DFT results

* La2AgIn8 [P4/mmm], H interstitial: revTPSS (remark: in a cell of 22 atoms) Eb of one added H atom -0.38 eV, change in cell volume induced by one extra hydrogen atom -0.1 Å³
* Mn16Rh15GaSi16 [Cm]: DFT-r2SCAN shear modulus of elasticity 72 GPa, E 185 GPa
* AsTe5 [Cmmm]: r2SCAN+rVV10 density 6.55 g/cm³, decomposition energy (negative if stable) 84 meV per atom, E_coh per atom 2.52 eV/atom, N(EF) 0.49 per eV per atom
* ThNiGe2 [Cmcm]: DFT-r2SCAN magnetization M 0.00 Bohr magnetons per atom
* ZnGaPS [Pmn2_1]: DFT-HSE06 theoretical band gap 2.85 eV
* NaScTiO4 [Pmc2_1]: DFT-HSE06 theoretical band gap 4.26 eV
* HfNbGaC [P63mc]: DFT-r2SCAN average volume per atom 15.2 Å^3/atom
* ReTe2 [P-1]: HSE06+D3 magnetization M 0.00 Bohr magnetons per atom
* YNiAl4 [Cmcm]: DFT-r2SCAN heat of formation -0.58 eV/atom; vs measured: formation enthalpy -327 kJ/mol (high-temperature direct synthesis calorimetry)
* Mg6GaGe2 [Immm], (110) facet: DFT-r2SCAN surface energy γ 0.70 J/m^2
* zincblende BeS [F-43m]: r2SCAN+rVV10 density 2.38 g/cm³, decomposition energy (negative if stable) -1237 meV per atom, E_coh per atom 4.72 eV/atom; vs measured: density 2.36 g/cm³ (ZnS type), cohesive energy 199.7 kcal/mol, or 4.33 eV per atom
* SnGeTe3 [P-31m]: r2SCAN+rVV10 magnetization M 0.00 Bohr magnetons per atom
* CuAu2AsO4 [P1]: DFT-HSE06 theoretical band gap 1.07 eV
* CaHo2Te2Se2 [P2/m]: r2SCAN+rVV10 average volume per atom 30.1 Å^3/atom
* Be2Pb2AsP3 [C2]: DFT-r2SCAN r2SCAN-calculated ε_inf 14.73
* Pd2Sb [Cmc21]: DFT (LDA) bulk modulus B0 165 GPa